DFT results

According to DFT-HSE06, Ca5Al6V4O24 (I4122) has a calculated Eg^dir of 3.43 eV and an energy above the convex hull of competing phases of 93 meV per atom.
At the DFT-HSE06 level, LiCuSi2B12 (R3m) shows a calculated Eg^dir of 2.17 eV.
At the DFT-HSE06 level, PbLa2S4 (I-42d) shows a calculated Eg^dir of 3.08 eV.
At the DFT-HSE06 level, ZnScAlO4 (R3m) shows a calculated Eg^dir of 5.10 eV.
According to DFT-HSE06, CsPmTe2 (R-3m) (remark: 4f levels left out) has a calculated Eg^dir of 2.67 eV and a calculated Eg^SOC of 1.59 eV.
At the DFT-HSE06 level, LaReO4(CO3) (P21/c) shows a calculated Eg^dir of 5.31 eV.
At the DFT-HSE06 level, CsScSe2 (C2/c) shows a calculated Eg^dir of 3.34 eV, a ρ of 3.80 g/cm^3 and an energy above the convex hull of competing phases of 59 meV per atom.
At the DFT-HSE06 level, AcRhO3 (Pnma) shows a calculated Eg^dir of 1.95 eV and a calculated Eg^SOC of 1.92 eV.
At the DFT-HSE06 level, AgAl(NH3)F4 (P2_1) shows a calculated Eg^dir of 4.36 eV and a calculated Eg^SOC of 4.28 eV.
At the DFT-HSE06 level, Y2Ge3O9 (P6_3/m) shows a calculated Eg^dir of 5.49 eV.
At the DFT-HSE06 level, Ba3Ga4O9 (P-1) shows a calculated Eg^dir of 4.76 eV, a calculated Eg^SOC of 4.69 eV, a ρ of 5.15 g/cm^3 and an energy above the convex hull of competing phases of -30 meV per atom.
At the DFT-HSE06 level, Ba2ZnS3 (Pnma) shows a calculated Eg^dir of 3.03 eV and a calculated Eg^SOC of 2.99 eV. As measured, Ba2ZnS3 (Pnma) has a band gap of 3.18 eV (powder, optical absorption spectrum).
At the DFT-HSE06 level, Cd4SiS4Cl4 (F-43m) shows a calculated Eg^dir of 2.09 eV and a calculated Eg^SOC of 2.07 eV.
According to DFT-HSE06, Th2CdZnAs2N2 (R-3m) has a calculated Eg^dir of 1.14 eV and a calculated Eg^SOC of 1.00 eV.
According to DFT-HSE06, AgCuMgSiTe3Se (P1) has a calculated Eg^dir of 1.83 eV.
At the r²SCANh level, Na5InO4 (Pmmn) shows a calculated Eg^dir of 3.14 eV, a calculated Eg^SOC of 3.13 eV and a ρ of 3.24 g/cm^3.
At the DFT-HSE06 level, TiSnO4 (Cmmm) shows a calculated Eg^dir of 3.47 eV, a calculated Eg^SOC of 3.47 eV, a ρ of 5.72 g/cm^3 and an energy above the convex hull of competing phases of 34 meV per atom.
According to DFT-HSE06, InGaS3 (R3m) has a calculated Eg^dir of 2.04 eV. Measurements on InGaS3 (P61) find a band gap of 2.73 eV (imaging spectroscopic ellipsometry).
At the DFT-HSE06 level, CaAl2Se4 (I-4) shows a calculated Eg^dir of 4.04 eV and a calculated Eg^SOC of 3.95 eV.
According to DFT-r2SCAN, Zn5Re2N8 (I-4m2) has a calculated Eg^dir of 1.29 eV and a calculated Eg^SOC of 1.11 eV.
According to DFT-HSE06, Be3ScN3 (R-3) has a calculated Eg^dir of 3.86 eV.
According to DFT-HSE06, Sr7V4O17 (R-3m) has a calculated Eg^dir of 5.00 eV and a calculated Eg^SOC of 4.96 eV.
According to DFT-HSE06, Cu3Ga2IrO6 (C2/m) has a calculated Eg^dir of 2.81 eV.
According to DFT-HSE06, SnWO4 (Pnna) has a calculated Eg^dir of 2.41 eV, a ρ of 7.31 g/cm^3 and an energy above the convex hull of competing phases of 11 meV per atom. When SnWO4 (β (cubic), P213) is measured, the band gap is 2.7 eV (direct, approximate).